Computed values

| Formula | Symmetry | System | Theory | Remark | Result | expt. |
|---|---|---|---|---|---|---|
| thallium antimony telluride | R-3m | - | DFT-PBE | - | shear modulus (VRH average) 18.21 GPa; Hill-averaged Young's modulus 45.35 GPa; c11 59.91 GPa; c12 14.25 GPa; c13 20.72 GPa | - |
| fluorite-type cobalt disilicide | Fm-3m | -4.5% biaxial strain parallel to (001), zero out-of-plane strain | DFT (LDA) | - | lowest Γ-point phonon frequency excluding acoustic modes (imaginary reported as negative) 377.7 1/cm | - |
| Co4Fe2InSb | R-3m | - | DFT-PBE | doubtful | density of states within about 0.2 eV of the Fermi energy 0.690 states/eV per atom; spin polarisation in the vicinity of the Fermi level -49.28 % | - |
| O3SnZr | Pm-3m | - | MACE-MPA-0 (machine-learned potential) | - | formation enthalpy -2.41 eV atom⁻¹ | - |
| CuI6Na2Sb | P4/m | - | DFT-PBEsol | - | formation enthalpy -0.73 eV atom⁻¹ | - |
| CNb2O2 | - | isolated sheet | DFT-PBEsol | - | density of states within about 0.2 eV of the Fermi energy 0.199 states/eV per atom | - |
| Cl6Cs2ScTl | Fm-3m | (001)-plane biaxial strain: +0.8% | DFT (LDA) | - | calculated band gap 3.12 eV | - |
| zinc blende ZnS | F-43m | (001)-plane biaxial strain: -1.2% | DFT-PBE | - | V/N 20.0 A^3/atom | unstrained ZnS (F-43m): volume = 20.51 Å³/atom (diffraction) |
| Al2CuRh | P4mm | (001)-plane biaxial strain: +2% | BLYP | - | V/N 15.2 A^3/atom | - |
| CdMg2O5Zn2 | R3m | R3m atomic arrangement with 10% mixed pairs | DFT-PBE | - | ρ_calc 4.693 g/cm^3; mean NN distance 2.018 angstrom; lattice parameter a 3.321 angstrom; length of lattice vector c 82.65 angstrom | - |
| Co2GeNi2Si | P-6m2 | at a pressure of 4 GPa | DFT-r2SCAN | - | density of states within about 0.2 eV of the Fermi energy 0.695 states/eV per atom | - |
| pyrite-type platinum diphosphide | Pa-3 | - | DFT-PBEsol | - | ν_H 0.238; aggregate compressional wave velocity V_P 6.269 km s⁻¹; transverse elastic wave velocity in the polycrystal 3.677 km s⁻¹; Debye temperature from elastic wave velocities 488.0 K | - |